Calculated properties

Within r2SCAN+D4, GaSe in P63/mmc (on the lattice of GaTe) is found to have a computed min. direct gap of 0.477 eV. As measured, unstrained GaSe (phase not stated) has a smallest direct gap of 2.0 eV (single crystal, 298 K, E0 reflection peak at zone centre, same for both polarizations).
PbZnSeTe in P3m1 (on the lattice of PbCdSeTe) was studied in r2SCAN+rVV10, where its computed E_g equals 0.87 eV.
sellaite (MgF2) (+2% biaxial strain in the (001) plane) was studied in GGA-PBE, where its computed min. direct gap equals 6.706 eV. Experimentally, unstrained MgF2 (P42/mnm) has a band gap of 12.4 eV (reflectance).
Within r²SCAN, Mn3P4O6F6 in I-43m is found to have a magnetic moment per atom of 0.26 μB per atom.
InGa2AlO6 in R3 was studied in SCAN, where its computed min. direct gap equals 3.523 eV.
Mn2PAs in P-6m2 was studied in LDA, where its density of states within about 0.2 eV of the Fermi energy equals 0.707 states/eV per atom, its mean carrier speed at the Fermi energy equals 3.278 10⁵ m/s, its spin polarisation of the electronic states near the Fermi level equals -15.90 % and its max. atomic spin moment m_s equals 2.408 μ_B.
Within PBE+U, Tl5VO5 in C2/m is found to have a formation energy from the elements of -1.29 eV atom⁻¹.
alpha-Ga2O3 (+1.2% uniaxial strain along [0001]) was studied in HSE06@PBE, where its computed min. direct gap equals 4.045 eV. Experiment gives unstrained Ga2O3 (α (corundum), R-3c) a smallest direct gap of 5.3 eV.
4H-SiC in P63mc (-0.5% biaxial strain in the (10-10) plane) was studied in GGA-PBEsol, where its volume per atom equals 10.3 Å³ per atom. When unstrained SiC (R3m) is measured, the volume is 10.33 Å³/atom (diffraction).
Within GGA-PBE, Co7Zn5C3 in Pmma is found to have an a-axis length of 10.11 Å, a lattice parameter b of 2.598 Å and a lattice constant c of 11.97 Å.
Within r²SCAN, SnSSe in Cc (+0.8% uniaxial strain along [010]) is found to have a volume per atom of 30.9 Å³ per atom.
Within r2SCAN+rVV10, GeSb2S4 in R-3m (remark: doubtful: it includes the strain energy of another functional's geometry) is found to have a ΔE relative to R3m of 143.0 meV per atom.
Li4AsCl in R-3m was studied in WC, where its computed min. direct gap equals 0.338 eV.
Within GGA-PBE, TaNb2C3 in Immm (+1% biaxial strain in the (001) plane) is found to have a density of states within about 0.2 eV of the Fermi energy of 0.331 states/eV per atom.
α-BeCl2 in Ibam was studied in rSCAN, where its computed min. direct gap equals 7.312 eV.
CuAu-ordered Ga2PAs in P-4m2 (+0.8% biaxial strain in the (001) plane) was studied in HSE06@PBE, where its computed min. direct gap equals 1.467 eV. Experimentally, GaP0.5As0.5 (alloy, F-43m) has a smallest direct gap of 2.04 eV (polycrystal, 1e+17 carriers per cm³, 300 K, electroreflectance).
cubic TiH2 was studied in WC, where its density of states within about 0.2 eV of the Fermi energy equals 0.583 states/eV per atom and its mean carrier speed at the Fermi energy equals 1.901 10⁵ m/s.
Within GGA-PBEsol, YbMg2Sb2 in P-3m1 (remark: doubtful; 4f levels left out) is found to have a computed E_g of 0.54 eV.
Co2HgCd in Fm-3m was studied in revTPSS (remark: not the ground state), where its magnetic moment per atom equals 0.00 μB per atom.
YLaCo2Si2 in P4mm was studied in GGA-PBEsol, where its volume per atom equals 18.1 Å³ per atom.
Within SCAN, MnFeNi2 in Pmm2 (-3.6% uniaxial strain along [100]) (remark: doubtful: the result may owe much to the strain of another method's geometry) is found to have a magnetic moment per atom of 1.70 μB per atom.
HfZrVSe6 in P3m1 was studied in BLYP, where its density of states within about 0.2 eV of the Fermi energy equals 0.515 states/eV per atom, its spin polarisation of the electronic states near the Fermi level equals 35.00 % and its max. atomic spin moment m_s equals 1.990 μ_B.
Within GGA-PBE, MgScGaSnN4 in Pm (+3.6% biaxial strain in the (100) plane, other dimensions held) is found to have a computed E_g of 0.87 eV.
Bi2RuFeO6 in R3 was studied in MACE-MPA-0 (machine-learned potential), where its volume per atom equals 13.0 Å³ per atom.
AgAl3 in P4/mmm (-2% biaxial strain in the (001) plane) was studied in GGA-PBEsol, where its volume per atom equals 15.8 Å³ per atom.
Within AM05, Li2NbBiO6 in R3 is found to have an orientationally averaged effective hole mass (harmonic average) of 2.203 m_0.
MgGeTi2O6 in R3 (+3% biaxial strain in the (11-20) plane, other dimensions held) was studied in GGA-PBEsol, where its orientationally averaged effective hole mass (harmonic average) equals 4.667 m_0, its strain-induced change in total energy equals 16.43 meV per atom and its mean in-plane normal stress in the tension-positive convention equals 7.655 GPa.
MoAg in Pm-3m was studied in GGA-PBE (remark: doubtful), where its mean carrier speed at the Fermi energy equals 3.914 10⁵ m/s.
Ti2GeO6 in C222 was studied in GGA-PBEsol (remark: without LO-TO splitting), where its highest-frequency Γ mode without LO–TO splitting equals 994 cm⁻¹.
Within SCAN, Al5P3Sb2 in R3m is found to have a computed min. direct gap of 0.994 eV.
InScN2 in R3m was studied in GGA-PBEsol, where its computed E_g equals 1.26 eV.
VNbO4 in I-4m2 (-0.5% biaxial strain in the (001) plane) was studied in GGA-PBE, where its density of states within about 0.2 eV of the Fermi energy equals 0.502 states/eV per atom, its spin polarisation of the electronic states near the Fermi level equals 88.80 % and its max. atomic spin moment m_s equals 1.643 μ_B.